compound & space group & case & method & remark & result & observed \\
\hline
Sr2TaN3 & C2/c & - & r²SCAN+rVV10 & - & shear modulus 42 GPa; Young's modulus 108 GPa & - \\
CaLaNi2 & Amm2 & (001) surface & RPBE & on the La side of (001), next to La and Ni & RPBE energy barrier for dissociative chemisorption of N2(g) 0.55 eV; RPBE energy barrier for N2 dissociation from the molecularly adsorbed state 1.16 eV; RPBE energy of the N2 dissociation transition state relative to the gas-phase molecule and clean surface 0.55 eV; DFT-RPBE energy of side-by-side N2 dissociation products -1.22 eV & - \\
barium calcium carbonate (BaCa(CO3)2) & P321 & - & DD-r²SCANH with spin-orbit coupling & - & computed E_g 8.4 eV & - \\
LaMoO4 & C2/c & - & r²SCAN+U & - & bulk modulus 131 GPa & - \\
LN-type zinc metastannate(11-20) slab & - & - & r²SCAN+rVV10 & - & valence band maximum below the vacuum level 7.2 eV & - \\
LiTaO2 & P63/mmc & - & r²SCAN+U & - & net magnetization 0.0 μ_B/atom & - \\
Ti3GaC & Cmcm & interstitial S & r2SCAN & - & ΔM_tot of the cell on adding one S atom 0.00 μB & - \\
gamma-Sr2GeSe4(110) slab & - & - & r²SCAN+rVV10 & - & valence band maximum below the vacuum level 6.0 eV & - \\
AlGeTe & R-3m & - & vdW-DF-cx & - & atomic volume 28 A^3/atom & - \\
ZrMnRh2 & P4/mmm & - & r2SCAN & - & root mean square Fermi velocity 6.34 10⁵ m/s; plasma frequency along the a axis 3.74 eV; Drude plasma frequency for E ∥ b 3.74 eV; ω_p,c 5.09 eV & - \\
HfVN2 & P63/mmc & - & HSE06 & - & computed direct band gap 0.96 eV & - \\
Zr5O2 & C2/c & - & PBEsol & - & bulk modulus 154 GPa & - \\
antiperovskite Mn3ZnN & - & - & r2SCAN & - & atomic volume 12 A^3/atom & volume 11.88 Å³/atom (diffraction) \\
Cu24Al7Pb & Imm2 & isolated Pb solute atom & r2SCAN & - & dopant solution energy 1.58 eV; dissolution energy per dopant atom at saturation 1.58 eV; change in supercell volume induced by a single dopant atom 12.2 Å3; binding energy of the impurity-vacancy pair 0.46 eV & - \\
HgBe2Te3 & Cc & - & r²SCAN+rVV10 & - & crystallographic density D_x 6.44 g/cc; formation energy with respect to competing phases 25 meV/atom; cohesive energy 3.01 eV per atom & - \\
Sc5HfN6(131) slab & C2/m & - & r2SCAN & - & work function 2.4 eV & - \\